First-principles data

Task: estimate the DFT (r2SCAN) result for HfNbCN in P3m1.
Answer: volume per atom 11.5 A^3/atom

As measured, RuO2 (P42/mnm) has a volume of 10.46 Å³/atom (diffraction).
Task: estimate the DFT (PBE) result for rutile ruthenium dioxide.
Answer: volume per atom 10.7 A^3/atom

Experimentally, ScAuGe (P63mc) has a volume of 18.34 Å³/atom (diffraction).
Q: What does DFT (r2SCAN) give for ScAuGe in #186?
A: The volume per atom is 18.6 A^3/atom.

Experimentally, AlSb (F-43m) at ambient pressure has a volume of 28.86 Å³/atom (diffraction).
Task: estimate the DFT (PBEsol) result for aluminum antimonide (AlSb) (pressure: 1 GPa).
Answer: volume per atom 28.6 A^3/atom

Task: estimate the DFT (PBEsol) result for PbGeO₄ in #109.
Answer: volume per atom 11.8 A^3/atom

Task: estimate the DFT (PBEsol) result for Hf₂ZrC₃ in #164.
Answer: volume per atom 12.4 A^3/atom

Experimentally, unstrained K2PdBr4 (P4/mmm) has a volume of 33.79 Å³/atom (diffraction).
Task: estimate the DFT (r2SCAN) result for potassium tetrabromopalladate(II) (K₂PdBr₄) in #123 (uniaxial [001] strain of +2%).
Answer: volume per atom 34.4 A^3/atom

In experiments on CdS (F-43m), the volume is 24.81 Å³/atom (diffraction).
Q: What does MACE-MPA-0+D3(BJ) (machine-learned potential) give for rock-salt CdS in Fm-3m?
A: The volume per atom is 20.0 A^3/atom.

Q: What does DFT (LDA) give for Sc3AlN in Pm-3m?
A: The volume per atom is 16.2 A^3/atom.

Task: estimate the PET-MAD-S 1.6 (machine-learned potential) result for Nb₄Al₂CN in #164.
Answer: volume per atom 14.3 A^3/atom

Measurements on InTe (Fm-3m) at ambient pressure find a volume of 29.22 Å³/atom (diffraction).
Task: estimate the PW91 result for indium monotelluride-II (pressure: 2 GPa).
Answer: volume per atom 29.6 A^3/atom

Q: What does DFT (PBEsol) give for SrCu2Se2 in I4/mmm (remark: doubtful)?
A: The volume per atom is 19.5 A^3/atom.

Measurements on RbCl (Fm-3m) find a volume of 35.63 Å³/atom (diffraction).
Q: What does DFT (PBE) give for rock-salt RbCl in Fm-3m?
A: The volume per atom is 37.5 A^3/atom.

Task: estimate the DFT (PBEsol) result for TiGa₂ in #191.
Answer: volume per atom 15.3 A^3/atom

Measurements on unstrained NbSiAs (P4/nmm) find a volume of 16.04 Å³/atom (diffraction).
Q: What does PET-OMat-S (machine-learned potential) give for NbSiAs in #129 (ε_biax = -3.6% in the (001) plane)?
A: The volume per atom is 15.6 A^3/atom.

In the lab, TiGa3 (I4/mmm) shows a volume of 15.75 Å³/atom (diffraction).
Task: estimate the DFT (r2SCAN) result for D022-TiGa₃.
Answer: volume per atom 15.4 A^3/atom

Q: What does DFT (PBEsol) give for Ni3PdIn2 in P-6m2?
A: The volume per atom is 15.8 A^3/atom.

Task: estimate the GFN1-xTB (tight binding) result for In₂Al₂P₃As in #156.
Answer: volume per atom 23.8 A^3/atom

Task: estimate the BLYP result for InBP₂ in #115.
Answer: volume per atom 19.5 A^3/atom

Task: estimate the r2SCAN+D3(BJ) result for NaGe₂ in #164.
Answer: volume per atom 22.8 A^3/atom

Experiment gives PbF2 (Fm-3m) at ambient pressure a volume of 18.02 Å³/atom (diffraction).
Q: What does DFT (PBE) give for fluorite-type lead fluoride (pressure: 5 GPa)?
A: The volume per atom is 16.7 A^3/atom.

Q: What does PET-OMAD-S (machine-learned potential) give for SrCd₂As₂ in #164?
A: The volume per atom is 25.0 A^3/atom.

In the lab, LuCuS2 (Pnma) shows a volume of 20.06 Å³/atom (diffraction).
Q: What does DFT (LDA) give for LuCuS₂ in #156?
A: The volume per atom is 18.1 A^3/atom.

In experiments on Na (Im-3m), the volume is 37.71 Å³/atom (5 K, diffraction).
Q: What does DFT (PBEsol) give for body-centered cubic sodium?
A: The volume per atom is 36.3 A^3/atom.

Task: estimate the AM05 result for InAlN2 in P3m1 (-0.8% biaxial strain in the (0001) plane).
Answer: volume per atom 12.9 A^3/atom

Task: estimate the DFT (LDA) result for ReGa₂ in #194.
Answer: volume per atom 15.6 A^3/atom

As measured, HfH2 (I4/mmm) has a volume of 8.79 Å³/atom (diffraction).
Q: What does DFT (PBEsol) give for tetragonal hafnium dihydride?
A: The volume per atom is 8.5 A^3/atom.

Q: What does DFT (PBEsol) give for RuAl2 in Fddd?
A: The volume per atom is 13.7 A^3/atom.

In the lab, ZnS (P63mc) shows a volume of 19.81 Å³/atom (diffraction).
Task: estimate the DFT (PBEsol) result for wurtzite ZnS in P63mc.
Answer: volume per atom 19.2 A^3/atom

Q: What does DFT (PBEsol) give for AgAl₃ in #139?
A: The volume per atom is 16.4 A^3/atom.

Q: What does revPBE give for NaNSiO in #160?
A: The volume per atom is 18.9 A^3/atom.

Task: estimate the WC result for In₂GaN₃ in #71.
Answer: volume per atom 11.8 A^3/atom